Simulation summary

Ti3Nb2N5 (R-3m) was studied in rev-vdW-DF2 (remark: doubtful: it includes the strain energy of another functional's geometry), where its formation energy equals -1.70 eV/atom.
Within revPBE, TiScAl2O6 (R3) (remark: doubtful: it includes the strain energy of another functional's geometry) is found to have a formation energy of -2.83 eV/atom.
WSSe (P3m1) was studied in PBE+D3(BJ), where its lattice constant a equals 3.215 Å, its lattice constant c equals 24.93 Å, its density equals 8.780 g/cm³ and its mean distance to the nearest neighbour equals 2.461 Å.
NbTaC2 (R-3m) was studied in optB88-vdW, where its density of states within about 0.2 eV of the Fermi level equals 0.340 states/eV per atom and its mean Fermi velocity equals 7.208 10⁵ m/s.
TaRu3 (Pm-3m) was studied in MS2, where its density of states within about 0.2 eV of the Fermi level equals 1.077 states/eV per atom and its mean Fermi velocity equals 4.985 10⁵ m/s.
Within r²SCAN, PtCoNiSi6 (P3m1) (P = 4.5 GPa) is found to have a volume of 13.4 Å³/atom.
Within GFN1-xTB (tight binding), TiN (titanium nitride) (uniaxial [111] strain of +0.75%) is found to have an energy relative to the unstrained cell of 0.571 meV/atom and a uniaxial stress, positive in tension of 2.009 GPa.
BaAg2SnSe4 (I222) (uniaxial [001] strain of +3%) was studied in MACE-MPA-0+D3(BJ) (machine-learned potential), where its energy relative to the unstrained cell equals 2.319 meV/atom and its uniaxial stress, positive in tension equals 0.908 GPa.
Within GFN1-xTB (tight binding), NiC6 (P6/mmm) is found to have a density of states within about 0.2 eV of the Fermi level of 0.110 states/eV per atom, an elastic constant C11 of 890.0 GPa, an elastic constant C12 of 239.4 GPa, an elastic constant C13 of 41.18 GPa, an elastic constant C33 of 121.0 GPa and an elastic constant C44 of -21.90 GPa.
FeNbO2Se2 (P2/m) (no spin) was studied in GGA-PBEsol (remark: doubtful), where its density of states within about 0.4 eV of the Fermi level equals 0.699 states/eV per atom.
KMo3S3 (P63/m) (biaxially strained by -1.5% in the (0001) plane) was studied in PET-OMAD-S+D3(BJ) (machine-learned potential), where its volume equals 18.2 Å³/atom.
Within AM05, SrTiO3 (strontium titanate) (P4mm) is found to have an energy relative to the Pm-3m structure of -0.48 meV/atom.
As2TaNbO8 (Pm) was studied in optB88-vdW, where its hole mass (harmonic mean over directions) equals 2.121 m_e.
Within GGA-PBEsol, SnWO5 (Pmc21) is found to have a volume of 13.2 Å³/atom.
Within PET-MAD-S 1.6 (machine-learned potential), beta-lithium aluminum hydride (remark: without LO-TO splitting) is found to have a highest zone-center phonon of 1803 cm-1. When LiAlH4 (alpha, monoclinic, P21/c) is measured, the highest zone-centre phonon is 1829 cm⁻¹ (powder, 300 K, Raman spectroscopy).
Within MACE-MPA-0 (machine-learned potential), Al3As2Sb (P3m1) (on the lattice of Ga3As2Sb) is found to have an elastic constant C44 of 25.52 GPa, a Poisson's ratio (Hill average) of 0.294, a longitudinal speed of sound in a polycrystal of 5.066 km/s, a transverse speed of sound in a polycrystal of 2.738 km/s and an elastic Debye temperature of 308.2 K.
Within PET-MAD-S 1.6 (machine-learned potential), GaGe11 (Cm) (remark: doubtful: it relaxed to a cell whose proportions differ from the given one's by over 8%; without LO-TO splitting) is found to have a highest zone-center phonon of 214 cm-1.
Within GGA-PBE, Cd6Hg2MgZnTe10 (Pm) (biaxially strained by +2% in the (001) plane) is found to have a longest distance from Te to its first shell of neighbours of 2.918 Å and a strain normal to the (001) plane of -1.481 %.
Within GGA-PBEsol, AgAuCd2Bi2 (R3m) (+1% biaxial strain in the (0001) plane) is found to have a density of states within about 0.2 eV of the Fermi level of 0.366 states/eV per atom.
CaZn2PSb (P3m1) was studied in GGA-PBE, where its density of states within about 0.2 eV of the Fermi level equals 0.049 states/eV per atom.
Within revPBE, WMoS2Se2 (Pm) (-3% biaxial strain in the (001) plane) is found to have a calculated smallest direct gap of 1.268 eV. In experiments on WMoS2Se2 (alloy, P63/mmc), the optical gap is 1.74 eV (nanostructure, UV-Vis absorbance).
In3GaS4 (P3m1) (keeping the In3GaSe4 lattice) was studied in PBE+D3(BJ), where its hole mass (harmonic mean over directions) equals 0.467 m_e, its shear modulus (Hill average) equals 10.81 GPa, its Young's modulus (Hill average) equals 24.71 GPa, its elastic constant C11 equals 57.32 GPa and its elastic constant C12 equals 12.04 GPa.
WC (P63mc) (-2% biaxial strain in the (0001) plane) was studied in TPSS, where its density of states within about 0.2 eV of the Fermi level equals 0.411 states/eV per atom.
Within EAM (force field), Ti (Fm-3m) is found to have a Poisson's ratio (Hill average) of 0.345, a longitudinal speed of sound in a polycrystal of 5.697 km/s, a transverse speed of sound in a polycrystal of 2.770 km/s and an elastic Debye temperature of 354.1 K. When Ti (P63/mmc) is measured, the Poisson's ratio is 0.31 (polycrystal, 298 K, typical value, isotropic), the longitudinal speed of sound is 6260 m/s (293 K), the transverse speed of sound is 3.12 km/s and the Debye temperature is 420 K (compiled low-temperature limit).